Computed values

LDA run on Np2KTe6 (Immm, No. 71), +3% biaxial strain in the (001) plane finished: calculated band gap = 0.0 eV
HISS run on Pt4Zr2HfGe4 (Immm, No. 71), on the lattice of HfZr2Ni4Ge4 finished: calculated band gap = 0.0 eV
PBE0 run on Ruddlesden-Popper Zr3Ba4S10 (I4/mmm, No. 139), -3% uniaxial strain along [110] finished: calculated band gap = 1.8 eV
r²SCAN run on D022 vanadium trialuminide (I4/mmm, No. 139), +2% biaxial strain in the (110) plane finished: calculated band gap = 0.0 eV
PBEsol+D3 run on PbMgKCs (Amm2, No. 38) finished: calculated band gap = 0.0 eV
evGW@r2SCAN run on SbSc3Se6 (P2_1/m, No. 11) finished: calculated band gap = 2.0 eV
HSE06 run on ThBi (Pm-3m) finished: calculated band gap = 0.0 eV
HISS run on MnSr2Ge2OS6 (P-42_1m, No. 113), spins alternating (100) planes finished: calculated band gap = 4.1 eV; vs experimental value: MnSr2Ge2OS6 (tetragonal, P-421m): band gap 3.2 eV
HSE06 run on ZrSc8N6 (R-3, No. 148) finished: calculated band gap = 0.0 eV
HSE06 run on WZnGa2 (I-4m2) finished: calculated band gap = 0.0 eV
HSE06 run on Hf2O3 (hafnium sesquioxide) (C2/m, No. 12), +1.5% uniaxial strain along [010], other dimensions held finished: calculated band gap = 0.0 eV
HSE06 run on Ni6AlGaSi4 (P6/mmm) finished: calculated band gap = 0.0 eV
MN15-L run on PbF4 (lead tetrafluoride) (C2/c, No. 15) finished: calculated band gap = 1.9 eV
TPSS run on V4AuAlSi2 (P-6m2) finished: calculated band gap = 0.0 eV
HSE06 run on FeNi (R-3m, No. 166) finished: calculated band gap = 0.0 eV
HSE06+D3 run on C8H7NSe2 (P2_1, No. 4) finished: calculated band gap = 2.0 eV
rVV10 run on C2H6Br5SeTa (Cmc2_1, No. 36) finished: calculated band gap = 1.8 eV
r²SCAN run on PdNiFe8Mn4 (C2, No. 5) finished: calculated band gap = 0.0 eV
HSE06 run on LiS (lithium persulfide) (P6_3/mmc, No. 194), +4.5% biaxial strain in the (0001) plane finished: calculated band gap = 2.5 eV
r2SCAN+D3(BJ) run on FeSr2O3Cl (P4/nmm, No. 129) finished: calculated band gap = 0.0 eV
PBEsol run on Rb2Si2Se5 (C2/c, No. 15) finished: calculated band gap = 2.4 eV
GLLB-SC run on Ba2YNbO6 (Fm-3m), +1% uniaxial strain along [111] finished: calculated band gap = 5.7 eV; vs experimental value: unstrained Ba2YNbO6 (Fm-3m): band gap 3.8 eV (powder, diffuse reflectance)
HSE06 run on Cs6BiSbTe6 (R3m) finished: calculated band gap = 1.7 eV
HSE06 run on Zn3Hg3Se4Te2 (Cm, No. 8), -0.8% biaxial strain in the (100) plane finished: calculated band gap = 0.8 eV